First-principles data

| compound | space group | case | functional | remark | result | measured |
|---|---|---|---|---|---|---|
| hcp Ar | P63/mmc | - | r2SCAN+rVV10 | - | orientationally averaged effective hole mass (harmonic average) 2.510 m_e | - |
| V$_3$Rh$_2$Pt | P4/mmm, #123 | - | MACE-MPA-0 (machine-learned potential) | - | bulk modulus B 225 GPa | - |
| BaPd$_2$Sb$_2$ | I4/mmm, #139 | +2.4% uniaxial strain along [100] | LDA | - | D(E) averaged from about 0.2 eV below to about 0.2 eV above E$_F$ 0.400 states/eV per atom; strain energy 4.397 meV per atom; tension-positive uniaxial stress 2.439 GPa | - |
| NbSn$_2$PtTe$_7$Se | Pm, #6 | -2.25% uniaxial strain along [001] | PBEsol | - | calculated bandgap 0.00 eV | - |
| TiMoCo$_4$Ag$_2$ | P-4m2, #115 | - | MACE-MPA-0 (machine-learned potential) | - | arithmetic mean of the Voigt and Reuss shear moduli 55.54 GPa; Hill Young's modulus E$_H$ 149.4 GPa; C11 205.6 GPa; C12 164.1 GPa; C13 126.3 GPa; C33 208.6 GPa | - |
| Cs$_3$PO$_2$S$_2$ | Imm2, #44 | - | LDA | - | calculated bandgap 2.79 eV | - |
| BaB$_2$HfO$_6$ | R-3, #148 | - | mBEEF | - | calculated bandgap 5.45 eV | - |
| C$_{22}$H$_8$S$_6$ | P-1, #2 | at 0.5 GPa | GW (G₀W₀@PBE) | - | calculated bandgap 1.89 eV | - |
| CH4N2Se | P4/nmm | at 2 GPa | r2SCAN+D3(BJ) | doubtful | orientationally averaged effective hole mass (harmonic average) 1.669 m_e | - |
| Sr$_3$SiO | Imma, #74 | +1% biaxial strain in the (100) plane, other dimensions held | PBEsol | - | strain energy 1.879 meV per atom; average in-plane stress (σ$_{xx}$ + σ$_{yy}$)/2 (tensile > 0) 1.236 GPa | - |
| C20H16Br2 | P-1 | - | r2SCAN+D3(BJ) | doubtful | effective mass of electrons 1.54 m_e | - |
| MnFe$_6$Ge | P-6m2, #187 | +1.2% uniaxial strain along [11-20] | PBEsol | doubtful | spin polarisation near the Fermi level 6.39 %; maximum local spin moment 2.446 μ_B; strain energy 1.201 meV per atom; tension-positive uniaxial stress 2.854 GPa | - |
| KSnAs | P6$_3$mc, #186 | +2% biaxial strain in the (10-10) plane | PET-MAD-S 1.6 (machine-learned potential) | - | strain energy 4.163 meV per atom; average in-plane stress (σ$_{xx}$ + σ$_{yy}$)/2 (tensile > 0) 1.026 GPa | - |
| Sr$_2$TiOsO$_6$ | Fm-3m, #225 | - | PBEsol | - | E$_{form}$ -2.56 eV/atom | - |
| Cd6ZnS2Se5 | R3m | -3.6% biaxial strain in the (0001) plane, other dimensions held | Stillinger-Weber (force field) | - | strain energy 31.97 meV per atom; average in-plane stress (σ$_{xx}$ + σ$_{yy}$)/2 (tensile > 0) -5.737 GPa | - |
| Pd$_3$WSe$_5$ | R3, #146 | - | LAK | - | D(E) averaged from about 0.2 eV below to about 0.2 eV above E$_F$ 0.475 states/eV per atom | - |
| Au$_7$AgPdSn$_3$ | Imm2, #44 | - | r2SCAN | - | D(E) averaged from about 0.4 eV below to about 0.4 eV above E$_F$ 0.270 states/eV per atom | - |
| Mg$_2$In$_3$MnS$_8$ | R-3m, #166 | at 0.5 GPa | r2SCAN | - | D(E) averaged from about 0.4 eV below to about 0.4 eV above E$_F$ 0.144 states/eV per atom; spin polarisation near the Fermi level 99.69 %; maximum local spin moment 3.969 μ_B | - |
| Pd$_9$NiAg$_2$ | P4/mmm, #123 | -3% biaxial strain in the (001) plane | WC | doubtful: the k-mesh, or the interpolation on it, may be too coarse | net magnetization 0.11 Bohr magnetons per atom | - |
| PtPdAgGa | P4mm | - | HSE06 | without LO-TO splitting | maximum zone-center phonon frequency (no LO-TO splitting) 223 1/cm | - |
| Zr$_6$RuSe | P-1, #2 | - | PBEsol | - | D(E) averaged from about 0.2 eV below to about 0.2 eV above E$_F$ 0.805 states/eV per atom; arithmetic mean of the Voigt and Reuss shear moduli 30.07 GPa; Hill Young's modulus E$_H$ 82.54 GPa; VRH Poisson's ratio 0.373; v$_L$ (polycrystal) 4.546 km s⁻¹; S-wave velocity of the polycrystalline material 2.048 km s⁻¹ | - |
| C$_2$H$_6$Zn | P2$_1$/c, #14 | - | r2SCAN+rVV10 | - | mean atomic volume 9.2 Å3/atom | volume = 10.61 Å³/atom (150 K, diffraction) |
| Ir$_2$Ni | Pnma, #62 | - | vdW-DF-C09 | - | calculated bandgap 0.00 eV | - |
| Au$_4$BSi | C2/m, #12 | - | r2SCAN | - | crystal density 13.23 g cm⁻³; average distance from each atom to its closest neighbor 2.195 angstrom; length of lattice vector a 5.868 angstrom; b 6.111 angstrom; unit-cell edge length c 5.992 angstrom; conventional unit cell angle β 105.0 ° | - |